Computed values

HgZnTe2 (space group I-42d) (at 4.5 GPa) was studied in PBEsol, where its volume equals 28.6 Å³ per atom.
As measured, unstrained HfSiO4 (I41/amd) has a volume of 10.73 Å³/atom (diffraction). hafnon (HfSiO₄) (ε_biax = -2% in the (110) plane) was studied in SevenNet-l3i5 (machine-learned potential), where its volume equals 10.8 Å³ per atom.
Within MACE-MPA-0 (machine-learned potential), rhombohedral NaScPb₂O₆ (space group R3, no. 146) is found to have an energy of formation of -1.77 eV per atom.
Within r²SCAN, rhombohedral TlScF₆ (space group R-3, no. 148) (under 5 GPa) is found to have a volume of 13.1 Å³ per atom.
Within r²SCAN, rhombohedral CaMnF₆ (space group R-3, no. 148) (uniaxial strain ∥ [0001]: -3%) (remark: without LO-TO splitting) is found to have a top optical phonon of 635 cm⁻¹.
rhombohedral ZnGa₂Se₂ (space group R-3m, no. 166) was studied in PET-OMat-S (machine-learned potential), where its bulk modulus equals 12 GPa.
Within LDA, NbMoSeTe3 (space group P3m1) (+3% biaxial strain in the (0001) plane, other dimensions held) is found to have a density of states within about 0.2 eV of the Fermi level of 0.626 states/eV per atom and a largest spin moment on one atom of 0.000 μB.
Within RPA@r²SCAN, MgAl2B6 (space group P6/mmm) is found to have an energy of formation of -0.14 eV per atom.
As measured, unstrained SiO2 (P42/mnm) has an optical gap of 8.75 eV (single crystal, 290 K, optical absorption threshold). hexagonal SiO₂ (space group P6₃22, no. 182) ([11-20]–[1-100] shear strain: +3.38%) was studied in AK13, where its computed smallest direct gap equals 8.416 eV.
In experiments on unstrained ZnSe (zincblende, F-43m), the band gap is 2.7 eV (298 K). Within PBE0-1/3, zinc-blende ZnSe (space group F-43m, no. 216) (uniaxial strain ∥ [001]: +1.5%) is found to have a computed band gap of 3.64 eV.
tetragonal PdNi₂Sn (space group P4/mmm, no. 123) was studied in r²SCAN+rVV10, where its mean Fermi velocity equals 1.697 10⁵ m/s.
Within HSE06, monoclinic RhTeS₂ (space group C2/m, no. 12) (ε_biax = +1.6% in the (001) plane) is found to have a volume of 21.4 Å³ per atom.
Sc6SbAs3Se2 (space group C2) was studied in PET-OMAD-S (machine-learned potential), where its volume equals 20.6 Å³ per atom.
orthorhombic Ta₄Nb₄CoRu (space group Cmmm, no. 65) was studied in PET-OMat-S (machine-learned potential), where its shear modulus (Hill average) equals 52.03 GPa, its Young's modulus (Hill average) equals 143.5 GPa, its highest zone-centre vibration of the computed cell equals 246.7 cm⁻¹, its energy of mixing from Ta2Nb2Ru and Ta2Nb2Co in the I4/mmm structure equals 7.505 meV/atom, its Poisson's ratio (Hill average) equals 0.379 and its longitudinal speed of sound in a polycrystal equals 4.677 km/s.
Within r²SCAN+SOC, HfMoB2 (space group Amm2) is found to have an energy of formation of -0.77 eV per atom.
Within HSE06, monoclinic SnHfSi₂O₈ (space group P2/m, no. 10) is found to have a computed band gap of 3.81 eV.